{"compound": "orthorhombic Co₃Fe₅", "space_group": "#25", "method": "r²SCAN", "volume per atom [Å^3/atom]": 11.7}
{"compound": "rhombohedral SmSeF", "space_group": "#166", "method": "SOGGA", "net magnetic moment μ [μB per atom]": 1.67}
{"compound": "trigonal PdRuF₆", "space_group": "#143", "method": "SevenNet-0 (machine-learned potential)", "bulk modulus B0 [GPa]": 19}
{"compound": "LaCu2O4", "space_group": "I41/a", "method": "GGA-PBEsol", "E_form [eV atom⁻¹]": -1.72}
{"compound": "monoclinic HfZrS₆", "space_group": "#6", "method": "rev-vdW-DF2", "median optical transition energy E_med [eV]": 4.950}
{"compound": "monoclinic RhAgP₂O₈", "space_group": "#12", "system": "(001)-plane biaxial strain: +3%, cell clamped out of plane", "method": "GGA-PBEsol", "net magnetic moment μ [μB per atom]": 0.00}
{"compound": "trigonal CaMgCu₂Sb₂", "space_group": "#164", "method": "GGA-PBEsol", "R(589 nm) [%]": 51.83, "refractive index at 589 nm": 4.859, "Im(ñ) at 589 nm": 2.454, "refractive index at 193 nm": 1.147, "Im(ñ) at 193 nm": 2.290}
{"compound": "orthorhombic PbGe₂Si₅", "space_group": "#25", "method": "GGA-PBEsol", "volume per atom [Å^3/atom]": 22.7}
{"compound": "monoclinic NiAgCu₂", "space_group": "#10", "method": "SevenNet-0 (machine-learned potential)", "volume per atom [Å^3/atom]": 13.2}
{"compound": "orthorhombic Ta₄IrAg₃Al₄", "space_group": "#38", "system": "pressurized to 10 GPa", "method": "LDA", "density of electronic states g(E) within roughly 0.4 eV on either side of the Fermi level [states/eV per atom]": 0.564}
{"compound": "hexagonal Cu₆InSn", "space_group": "#187", "system": "(0001)-plane biaxial strain: +1.5%", "method": "r²SCAN", "(0001) out-of-plane strain [%]": -1.209}
{"compound": "tetragonal EuCo₄P₃", "space_group": "#123", "system": "(001)-plane biaxial strain: +1%", "method": "GGA-PBEsol", "net magnetic moment μ [μB per atom]": 0.86}
{"compound": "tetragonal MgPd₅Cd₂", "space_group": "#139", "system": "cell parameters taken from MgPd₅Zn₂", "method": "GGA-PBEsol", "stiffness matrix element C33 [GPa]": 246.6, "stiffness matrix element C44 [GPa]": 134.0, "Hill-averaged Poisson ratio": 0.374, "longitudinal sound speed in the polycrystalline material [km s⁻¹]": 5.244, "S-wave velocity of the polycrystalline material [km s⁻¹]": 2.353, "elastic-constant Debye temperature TD [K]": 325.3}
{"compound": "cubic KTaN₂", "space_group": "#227", "method": "r²SCAN", "median optical transition energy E_med [eV]": 5.011}
{"compound": "orthorhombic K₂O", "space_group": "#62", "method": "GGA-PBEsol", "elastic-constant Debye temperature TD [K]": 270.5}
{"compound": "trigonal NbWMoS₆", "space_group": "#156", "system": "-3% axial strain in the [112̄0] direction", "method": "PBEsol+DMFT", "remark": "doubtful: differences from other cells or methods may come from unequal k-meshes, smearings or other settings", "mass enhancement m*/m": 1.105}
{"compound": "orthorhombic La₄PdPtN₄", "space_group": "#65", "method": "HSE", "computed minimum direct band gap [eV]": 0.424}
{"compound": "CH2ClI", "space_group": "Pna21", "system": "at 2 GPa", "method": "r2SCAN+D4", "electron effective mass [m0]": 1.15}
{"compound": "chalcopyrite CuGaSe₂", "space_group": "#122", "system": "strained +2.4% in shear between [110] and [001]", "method": "HSE", "average nearest-neighbor distance ⟨dNN⟩ [Å]": 2.425, "minimum distance from Cu to its nearest neighbors [Å]": 2.434, "longest center-to-vertex distance in the Cu coordination polyhedron [Å]": 2.441}
{"compound": "PbTe", "space_group": "P63/mmc", "system": "+1% uniaxial strain along [0001]", "method": "WC", "volume per atom [Å^3/atom]": 33.8, "measured": "unstrained PbTe (Fm-3m): volume = 33.36 Å³/atom (120 K, diffraction)"}
{"compound": "Sc5HfAg4", "space_group": "P4/mmm", "method": "GGA-PBEsol", "volume per atom [Å^3/atom]": 19.9}
{"compound": "Sc3SnN2", "space_group": "P63/mmc", "system": "at 6 GPa", "method": "GGA-PBEsol", "computed E_gap [eV]": 0.00}
{"compound": "monoclinic Te₂O₂SeS", "space_group": "#6", "system": "(001)-plane biaxial strain: +2%, cell clamped out of plane", "method": "LDA", "harmonic average of the effective mass of holes over crystal directions [m0]": 0.894}
{"compound": "monoclinic AlInB₈P₆Sb₄", "space_group": "#6", "system": "+2% axial strain in the [010] direction", "method": "GGA-PBEsol", "volume per atom [Å^3/atom]": 16.3}
{"compound": "hexagonal TiCoSi", "space_group": "#189", "system": "(101̄0)-plane biaxial strain: -4.5%", "method": "GGA-PBEsol", "computed E_gap [eV]": 0.00}
{"compound": "tetragonal NbRu₃", "space_group": "#139", "method": "LDA", "density of electronic states g(E) within roughly 0.2 eV on either side of the Fermi level [states/eV per atom]": 1.077, "average vF [10⁵ m/s]": 4.353}
{"compound": "tetragonal PtMn", "space_group": "#123", "system": "+2.25% strain along [100], no Poisson relaxation", "method": "PBEsol+DMFT", "highest long-lived on-site d-electron moment in the paramagnetic (PM) phase [μB]": 3.819, "maximum instantaneous local moment of a d shell [μB]": 3.939}
{"compound": "rhombohedral In₂GaAlP₄", "space_group": "#160", "system": "(0001)-plane biaxial strain: +1.6%", "method": "GGA-PBEsol", "volume per atom [Å^3/atom]": 23.3}
{"compound": "rhombohedral MnRuRhGa", "space_group": "#160", "method": "rMS-RPBEl", "net magnetic moment μ [μB per atom]": 0.00}
{"compound": "hexagonal RuGe", "space_group": "#191", "method": "LDA", "volume per atom [Å^3/atom]": 16.2}
{"compound": "orthorhombic ZrFeCo", "space_group": "#74", "method": "GGA-PBEsol", "remark": "doubtful: it relaxed to a cell whose proportions differ from the given one's by over 8%", "net magnetic moment μ [μB per atom]": 0.62}
{"compound": "triclinic C₃₀H₁₂S₄", "space_group": "#2", "method": "mBEEF", "remark": "doubtful", "electron effective mass [m0]": 2.18}